First-principles data

crystal & space group & case & observed & method & remark & result \\
\hline
HfFeGe & I4/mmm & (100)-oriented surface, 7.5 Å film & - & DFT-LDA & doubtful: it includes the strain energy of another functional's geometry & surface energy 2.4 J m⁻² \\
V₆Ge₂P & P31m & v_Ge⁰, 27-atom cell, from the pure elements & - & HSE & doubtful: it includes the strain energy of another functional's geometry & defect formation energy 2.2 eV \\
LaRhPdGa₂ & P4/nmm & (100)-oriented surface, 6.5 Å film & - & PET-OMat-S (machine-learned potential) & - & surface energy 1.1 J m⁻² \\
Cd₄Zn₂S₅Te & P3m1 & Cd_Zn⁰ (next to 4 S), 36-atom cell, from the pure elements & - & OFR2 & doubtful: it includes the strain energy of another functional's geometry & defect formation energy -0.1 eV \\
Rh₇Pd & Fm3̄m & - & - & GGA-PBEsol & - & density of states N(E) averaged over approximately EF ± 0.4 eV 1.501 states/eV per atom \\
Hf2AgZn2 & P4/mbm & (100) surface, 10.0 Å film & - & r²SCAN+rVV10 & - & density of states N(E) averaged over approximately EF ± 0.2 eV 0.741 states/eV per atom \\
TiNbAlN & P6̄m2 & - & - & GGA-PBEsol & - & lowest optical-branch frequency at the BZ center (negative for an imaginary mode) 90.09 cm-1 \\
TiMnO₄ & Cccm & V_Mn⁰, 36-atom cell & - & HSE & - & calculated largest spacing between adjacent energy levels near the Fermi level 1.672 eV; calculated E_gap (HOMO-LUMO) 0.832 eV; total spin magnetic moment of the cell 11 μ_B; largest on-site spin moment 2.715 μ_B \\
AgCuAl₆ & Fm3̄m & Oᵢ⁰, 32-atom cell & - & r²SCAN & - & maximum host-atom displacement Δr_max 0.377 Å \\
TiMo₅N₆ & I4/mmm & - & - & MACE-MPA-0 (machine-learned potential) & - & E_form -0.3 eV atom⁻¹ \\
L10 NiFe & P4/mmm & - & Fe0.5Ni0.5 (alloy, Fm-3m): ordered moment 2.54 μB (single crystal, for Fe, 300 K, disordered, neutron scattering) & HSE12 & doubtful: it relaxed to a cell whose proportions differ from the given one's by over 8% & density of states N(E) averaged over approximately EF ± 0.4 eV 0.245 states/eV per atom; spin polarisation near the Fermi level -16.73 %; largest on-site spin moment 3.508 μ_B \\
Sc₅HfN₆ & C2/m & - & - & BEEF-vdW & doubtful: it includes the strain energy of another functional's geometry & E_form -1.9 eV atom⁻¹ \\
Na₂Ba₂UO₂S₄ & P1̄ & P_O, 1 in 6 & - & GGA-PBEsol & - & total spin magnetic moment of the cell 1 μ_B \\
ZrNb₂N₃ & P6̄m2 & V_N⁰ (site 2 of 3), 48-atom cell & - & r²SCAN & - & density of states N(E) averaged over approximately EF ± 0.4 eV 0.357 states/eV per atom \\
Sr3Pd3GaSn2 & Amm2 & - & - & mBEEF & doubtful & density of states N(E) averaged over approximately EF ± 0.4 eV 0.424 states/eV per atom \\
InGaS₂ & P6₃mc & 2D sheet, 1 layer & - & PBEsol+D3(BJ) & doubtful & electron affinity 4.6 eV \\
Cu4GaGe & C2/m & neutral Ga vacancy, 24-atom cell & - & r²SCAN & - & density of states N(E) averaged over approximately EF ± 0.4 eV 0.278 states/eV per atom \\
Ti₆PdAu & Pm3̄ & Pt_Pd, 1 in 4 & - & HSE & doubtful: it includes the strain energy of another functional's geometry & substitution energy E_sub -1.4 eV \\
Au₆CuIn₂ & P4₂/mnm & (110)-oriented surface, 12.5 Å film & - & AM05 & - & WF 4.4 eV \\
LaTaO₄ & Cmc2₁ & Hf_La, 1 in 4 & - & HSE & doubtful: it includes the strain energy of another functional's geometry & substitution energy E_sub 1.9 eV \\
MgMnSi & P4/nmm & (100)-oriented surface, 7.6 Å film & - & HSE & - & calculated band gap 0.0 eV \\
chalcopyrite MgSiP₂ & - & Ca_Mg, 1 in 10 & undoped MgSiP2 (I-42d): band gap 2.2 eV & HLE17 & - & calculated largest spacing between adjacent energy levels near the Fermi level 2.337 eV; calculated E_gap (HOMO-LUMO) 2.337 eV \\
Y6RuGa2 & P31m & neutral Y vacancy (12-fold site), 27-atom cell, from the pure elements & - & r²SCAN & - & defect formation energy 2.0 eV \\
ZrCoCu2 & I4/mmm & - & - & GGA-PBEsol & without LO-TO splitting & maximum zone-center phonon frequency (no LO-TO splitting) 249 cm-1 \\
Ba2AuCu & - & (11-20) film, about 9 Å thick, with Hg for the outermost Au & - & HSE & - & WF 2.6 eV \\
MoPd₅ & Cmmm & V_Pd⁰ (site 2 of 3), 36-atom cell, Mo-rich & - & r²SCAN-L & doubtful: it includes the strain energy of another functional's geometry & defect formation energy 1.3 eV \\
ZrNi₂Sn & P6₃/mmc & (101̄0)-oriented surface, 3.7 Å film & - & GGA-PBEsol & - & surface energy 2.3 J m⁻² \\
La₆GeP₂Te₃ & P1̄ & V_Te⁰ (site 1 of 2), 36-atom cell, from the pure elements & - & HSE & doubtful: it includes the strain energy of another functional's geometry & defect formation energy 4.3 eV \\
Sr2Pd3AuGa4 & P-4m2 & - & - & TM & - & density of states N(E) averaged over approximately EF ± 0.4 eV 0.512 states/eV per atom \\
Ca2Al2O5 & Ima2 & Cu substituting for Ca, 1 in 8 & - & GGA-PBEsol & - & total spin magnetic moment of the cell 1 μ_B; largest on-site spin moment 0.576 μ_B \\
1T-TiTe2 & P-3m1 & Co substituting for Ti, 1 in 9 & - & r²SCAN & doubtful: it includes the strain energy of another functional's geometry & substitution energy E_sub 2.6 eV \\
PuCl₃ & P6₃/m & V_Pu⁰, 24-atom cell & - & GGA-PBEsol & - & average outward displacement of the defect's nearest neighbors 0.104 Å; maximum host-atom displacement Δr_max 0.199 Å \\